Simulation summary

[GGA-PBE] indium aluminum antimonide In5AlSb6 in #25, Al_{In}⁰ center (site 2 of 3), 24-atom host supercell, chemical potentials taken from the elemental phases (remark: doubtful: it includes the strain energy of another functional's geometry): formation energy E_f = -0.2 eV
[LDA] Al3P2As(11-20) slab in #156, slab thickness = 7.8 Å: CBM depth below vacuum = 4.6 eV
[PBEsol+D3(BJ)] rubidium gold sulfide RbAuS in #63, (1 0 0) surface plane, slab thickness = 16.5 Å: surface formation energy = 0.5 J/m2
[GGA-PBE] sodium manganese(III) oxide in #13, O_{i}⁰ center, 32-atom supercell: total magnetic moment per cell = 0.000 μB, max. atomic spin moment m_s = 3.047 μB
[MACE-MPA-0 (machine-learned potential)] HfNbCN(11-20) slab in #160, slab thickness = 9.6 Å: surface formation energy = 2.5 J/m2
[BLYP] CsGeBr2Cl(0 1 0) slab in #8, slab thickness = 12.0 Å: CBM depth below vacuum = 2.9 eV
[rev-vdW-DF2] sodium lithium silver sulfide Na6LiAgS4 in #2, V_{S}⁰ center (next to 1 Li), 24-atom supercell: calculated maximum gap around the Fermi energy = 1.306 eV, calculated gap between the highest occupied and lowest unoccupied levels = 0.487 eV
[r²SCAN] HfTiZr2O8 in C222 (remark: doubtful: the cell and its end members may not have kept one structure): ΔE_mix vs. I-4m2 HfZrO4 and I-4m2 TiZrO4 = 3.928 meV per atom
[SevenNet-l3i5 (machine-learned potential)] Ti2GeO6 in C2: Hill-averaged shear modulus G_H = 16.26 GPa, aggregate Young's modulus Y (VRH) = 36.06 GPa, Γ-point frequency of the computational cell's topmost phonon branch = 958.6 cm-1, ΔE_mix vs. P3221 GeO2 and P3221 TiO2 = -7.255 meV per atom, ν_H = 0.109, longitudinal acoustic velocity (polycrystalline average) = 3.742 km/s
[GGA-PBE] ZrAl2Ru3 intermetallic in #164: N(E) within ~0.4 eV of E_F = 0.627 states/eV per atom, ΔE_mix vs. Pm-3m ZrRu and Pm-3m AlRu = -21.93 meV per atom
[EAM (force field)] Ta in Im-3m: volume = 18 Å^3/atom; vs measured: volume 18.01 Å³/atom (diffraction)
[GGA-PBEsol] ordered AlP0.5Sb0.5 in #156: lattice constant a = 4.092 angstrom, cell parameter along the c axis = 6.764 angstrom, D_calc = 3.500 g/cm³, mean distance to the closest neighbouring atom = 2.451 angstrom, minimum atomic pair distance r_min = 2.381 angstrom